First-principles data

At the PBE level, Co<sub>4</sub>MoTa (F-43m, cubic) shows a net moment of 0.3 μB per atom.
At the rigid-ion Morse (force field) level, GeSiO4 (I41md) (+1% biaxial strain in the (001) plane) shows an energy relative to the unstrained cell of 2.394 meV/atom and a mean in-plane stress, positive in tension of 4.205 GPa.
According to LDA, C<sub>5</sub>NNb<sub>8</sub> (Cmmm, orthorhombic) has a lattice constant a of 6.202 Å, a lattice constant b of 8.776 Å, a lattice constant c of 6.206 Å, a density of 8.035 g/cm³, a mean distance to the nearest neighbour of 2.141 Å and a shortest distance from N to its first shell of neighbours of 2.097 Å.
According to PET-OMat-S (machine-learned potential), GaIn<sub>4</sub>Sb<sub>5</sub> (R3m, rhombohedral) has a volume of 35 Å³ per atom.
According to PBE, S<sub>7</sub>SeZn<sub>8</sub> (P3m1, trigonal) (remark: doubtful: it includes the strain energy of another functional's geometry) has an energy of formation of -0.8 eV per atom.
At the PBEsol level, orthorhombic perovskite barium titanium oxide (+2% biaxial strain in the (100) plane) shows an energy relative to the unstrained cell of 4.503 meV/atom and a mean in-plane stress, positive in tension of 2.817 GPa.
At the PBEsol level, NbMoN2 (P3m1) shows a density of states within about 0.2 eV of the Fermi level of 0.590 states/eV per atom and a mean Fermi velocity of 3.199 10⁵ m/s.
According to MACE-MPA-0 (machine-learned potential), Ag<sub>5</sub>CuSn<sub>2</sub> (Pmm2, orthorhombic) (+1.5% uniaxial strain along [100]) has a volume of 19 Å³ per atom.
At the PW91 level, anti-La2O3-type Mg<sub>3</sub>Sb<sub>2</sub> (-2% biaxial strain in the (10-10) plane) shows an energy relative to the unstrained cell of 4.843 meV/atom and a mean in-plane stress, positive in tension of -1.450 GPa.
According to PBEsol, an ultrathin sheet of platinum diselenide (-1.5% biaxial strain in its plane) has a mean distance to the nearest neighbour of 2.490 Å, a height between the outermost atoms of 2.664 Å, a shortest distance from Pt to its first shell of neighbours of 2.490 Å and a longest distance from Pt to its first shell of neighbours of 2.490 Å.
According to LAK, Ba<sub>3</sub>In<sub>2</sub>O<sub>3</sub>S<sub>3</sub> (Imm2, orthorhombic) has a mean electron mass of 0.43 electron masses.
At the PBEsol level, InSb (P4/mmm) (started as P4/mmm) shows a density of states within about 0.2 eV of the Fermi level of 0.532 states/eV per atom and a mean Fermi velocity of 9.957 10⁵ m/s.
At the PET-OMAD-S (machine-learned potential) level, Pt2Mo-type Ni<sub>2</sub>V (-2% uniaxial strain along [100]) shows a volume of 11 Å³ per atom. As measured, unstrained Ni2V (Immm) has a volume of 11.57 Å³/atom (diffraction).
At the PET-OMat-S (machine-learned potential) level, Pb3Zr2Te7 (I4/mmm) shows a lowest optical phonon at the zone centre (negative if imaginary) of -71.77 cm⁻¹.
According to Stillinger-Weber (force field), Cd<sub>2</sub>S<sub>3</sub>Zn (I-4m2, tetragonal) (-1.5% biaxial strain in the (001) plane) has a volume of 23 Å³ per atom.
At the LDA level, AlGaN<sub>2</sub> (P3m1, trigonal) shows a lattice constant a of 3.119 Å, a lattice constant c of 5.053 Å, a density of 4.864 g/cm³ and a mean distance to the nearest neighbour of 1.893 Å.
According to TPSS, CdFe<sub>4</sub>GeMn<sub>2</sub> (R-3m, rhombohedral) has a net moment of 1.4 μB per atom.
According to LDA, lutetium tantalate (Cmmm, orthorhombic) (remark: doubtful) has a hole mass (harmonic mean over directions) of 3.141 m_e.
At the PBEsol level, N<sub>2</sub>ScY (Fd-3m, cubic) shows an energy relative to the P4/mmm order of -35.81 meV/atom.
At the PBEsol level, PbSrZrSnO6 (P4/mmm) shows a volume of 14 Å³ per atom.
According to PBE+D3(BJ), an ultrathin sheet of BiSbSe<sub>3</sub> (+4% biaxial strain in its plane) (remark: doubtful) has an electron affinity of 5.4 eV.
According to PBEsol, PdPtTe<sub>4</sub> (C2/m, monoclinic) (+0.8% biaxial strain in the (001) plane) has a volume of 24 Å³ per atom.
According to MACE-MPA-0 (machine-learned potential), HgSeTeZn (R3m, rhombohedral) has a shear modulus (Hill average) of 16.49 GPa, a Young's modulus (Hill average) of 43.64 GPa, an elastic constant C11 of 67.78 GPa, an elastic constant C12 of 29.70 GPa, an elastic constant C13 of 25.43 GPa and an elastic constant C33 of 73.62 GPa.
According to MACE-MPA-0+D3(BJ) (machine-learned potential), Sn4S5Se3 (P3m1) (+1.6% biaxial strain in the (0001) plane) has an energy relative to the unstrained cell of 5.255 meV/atom and a mean in-plane stress, positive in tension of 2.150 GPa.
At the PET-OMat-S (machine-learned potential) level, Ba2FeTaO6 (P4/mmm) (remark: without LO-TO splitting) shows a top optical phonon of 690 cm⁻¹.
At the r²SCAN level, Ge<sub>2</sub>SeTe (Cm, monoclinic) (+1.5% uniaxial strain along [010], other dimensions held) shows a mean distance to the nearest neighbour of 2.667 Å, a shortest distance from Te to its first shell of neighbours of 2.786 Å and a longest distance from Te to its first shell of neighbours of 3.414 Å.
According to PBEsol, CaClNSr (R3m, rhombohedral) has a mean electron mass of 0.61 electron masses.
At the PBE level, CCaFeO<sub>2</sub> (P4/mmm, tetragonal) (on the lattice of SrFeCO2) shows a mean distance to the nearest neighbour of 2.090 Å and a mean distance from the Ca site to its 12 nearest neighbours of 2.777 Å.
According to SevenNet-l3i5 (machine-learned potential), gamma-CuTi (P4/nmm, tetragonal) (+0.8% uniaxial strain along [100]) has a volume of 14 Å³ per atom. When unstrained CuTi (P4/nmm) is measured, the volume is 14.22 Å³/atom (diffraction).
At the PBEsol+D3(BJ) level, hcp cadmium metal shows a lowest optical phonon at the zone centre (negative if imaginary) of 47.84 cm⁻¹.
At the EAM (force field) level, AuPb<sub>2</sub>Zr (P4/nmm, tetragonal) (remark: doubtful: it relaxed to a cell whose proportions differ from the given one's by over 8%; without LO-TO splitting) shows a top optical phonon of 130 cm⁻¹.
According to rev-vdW-DF2, Si7C6Ge (R3m) has a lattice constant a of 3.069 Å, a lattice constant c of 61.77 Å, a density of 3.375 g/cm³, a mean distance to the nearest neighbour of 1.930 Å, a shortest distance from Ge to its first shell of neighbours of 2.514 Å and a longest distance from Ge to its first shell of neighbours of 2.514 Å.